Simulation summary

hcp Cu (P63/mmc), +0.8% biaxial strain in the (0001) plane by PBEsol => lowest zone-center optical phonon frequency (negative if imaginary) 115.3 cm^-1
GaAlNP (P3m1), -0.8% equibiaxial strain in (0001) by r2SCAN (remark: without LO-TO splitting) => highest optical phonon frequency at Γ 715 cm^-1
NiO (R-3m) by MACE-MPA-0 (machine-learned potential) => atomic volume 9.6 Å³ per atom; vs experiment: NiO (Fm-3m): volume 9.12 Å³/atom (diffraction)
Sn4S7Se (R3m), under uniaxial strain of +2% in the [0001] direction by HSE06@PBE => calculated band gap 1.76 eV
HfZrTi2Te8 (P2/m) by r2SCAN+D3(BJ) => crystallographic density Dx 6.687 g/cc, average nearest-neighbor distance 2.822 angstrom, a 6.708 angstrom, lattice parameter b 3.881 angstrom, unit-cell edge length c 13.22 angstrom, lattice parameter β (conventional cell) 90.04 °
CsRbPtI6 (F-43m), -2.4% equibiaxial strain in (111) by CHGNet 0.3.0 (machine-learned potential) => E_strained − E_unstrained 2.267 meV per atom, mean in-plane stress σ∥ (positive = tensile) -0.378 GPa
BaCaW2O8 (I-4), at 15 GPa by r2SCAN => reciprocal of the direction-averaged inverse hole effective mass 1.662 m0
CuPt-ordered GaAlAs2 by GW (G₀W₀@PBEsol) => calculated band gap 1.71 eV
Hf2ZrGeO8 (Cm) by PET-OMAD-S (machine-learned potential) => atomic volume 10.8 Å³ per atom
RhNiAl2 (P4/mmm) by PBE => density of states within about 0.2 eV of the Fermi energy 0.543 states/eV per atom, Fermi-surface average of vF 5.030 10⁵ m/s
ZrSiGeO6 (P2) by TPSS => effective mass of electrons 0.78 m0
AsGaSe2Te (R3m) by LDA => density of states within about 0.2 eV of the Fermi energy 0.122 states/eV per atom
CrF2 (chromous fluoride) (P21/c), under uniaxial strain of +2.25% in the [100] direction by LAK => magnetic moment 1.33 μB/atom
ZrSe2 (zirconium(IV) selenide) (P42/nmc) by PW91 => atomic volume 24.2 Å³ per atom
Na2Cu2TeO6 (C2/m), under uniaxial strain of +1.5% in the [001] direction by PBEsol => a 5.809 angstrom, lattice parameter b 8.640 angstrom, unit-cell edge length c 6.075 angstrom, crystallographic density Dx 4.775 g/cc, average nearest-neighbor distance 2.011 angstrom, d_min(Cu–first shell) 1.956 angstrom; vs experiment: Na2Cu2TeO6 (C2/m): a = 5.702, b = 8.657, c = 5.939 Å (295 K, neutron powder diffraction, on the paper's own axes)
TaNb3As2P2 (Pmm2) by PET-OMat-S (machine-learned potential) => shear modulus (VRH average) 96.62 GPa, Hill-averaged Young's modulus 244.8 GPa, VRH Poisson's ratio 0.267, polycrystalline P-wave velocity 6.076 km/s, S-wave velocity of the polycrystalline material 3.427 km/s, Debye temperature derived from elastic moduli 441.9 K
VMoO5 (vanadyl molybdate) (Amm2) by CHGNet 0.3.0 (machine-learned potential) => atomic volume 13.2 Å³ per atom; vs experiment: VMoO5 (P4/n): volume 13.30 Å³/atom (diffraction)
GeSi2O6 (C2) by GLLB-SC => effective mass of electrons 0.58 m0
PbZnBiBr (P-6m2) by rev-vdW-DF2 => atomic volume 29.6 Å³ per atom
BaAl2TiO6 (R32) by RPBE+U => calculated band gap 1.68 eV
HfTa3Si2Ge2 (Pm), at p = 3 GPa by LDA => atomic volume 15.6 Å³ per atom
α-gallium(III) phosphate (P3121) by HSE06@PBE => calculated band gap 6.81 eV; vs experiment: band gap 7.1 eV
HfZr2N3 (P-3m1), -2% equibiaxial strain in (0001) by PBEsol => atomic volume 11.4 Å³ per atom
RuSe2 (Pnnm) by PBE0@PBE => calculated band gap 1.88 eV; vs experiment: RuSe2 (Pa-3): band gap 0.9 eV
WMo2S6, sheet, +2.4% biaxial strain in its plane by PBE => reciprocal of the direction-averaged inverse hole effective mass 2.252 m0, E_strained − E_unstrained 16.13 meV per atom, average in-plane stress σ2D (+ tensile, − compressive) 3.647 N/m
IrO2 (iridium(IV) oxide) (Pa-3), -1% equibiaxial strain in (111) by PET-OMat-S (machine-learned potential) => atomic volume 9.9 Å³ per atom; vs experiment: unstrained IrO2 (P42/mnm): volume 10.68 Å³/atom (diffraction)
GaS (gallium monosulfide), two-dimensional (2D) nanosheet, +1.5% equibiaxial in-plane strain by LAK => ionization energy 6.53 eV
ThRh2Si2 (I4/mmm) by r2SCAN+rVV10 => density of states within about 0.2 eV of the Fermi energy 0.486 states/eV per atom
GaAl6SbAs6 (Cm) by PBEsol => ΔEf -0.36 eV per atom
CrTi2VC4 (C2/m), +1.6% biaxial strain in the (100) plane by PBEsol => density of states within about 0.2 eV of the Fermi energy 0.497 states/eV per atom, E_strained − E_unstrained 8.639 meV per atom, mean in-plane stress σ∥ (positive = tensile) 9.232 GPa
TiFe6Si6 (P6/mmm) by PET-OMat-S (machine-learned potential) (remark: without LO-TO splitting) => highest optical phonon frequency at Γ 477 cm^-1
rutile SnO2 (P42/mnm), +1.5% uniaxial strain along [100] by rigid-ion Morse (force field) (remark: without LO-TO splitting) => highest optical phonon frequency at Γ 849 cm^-1; vs experiment: unstrained SnO2 (rutile (cassiterite), P42/mnm): highest zone-centre phonon 773 cm⁻¹ (Raman)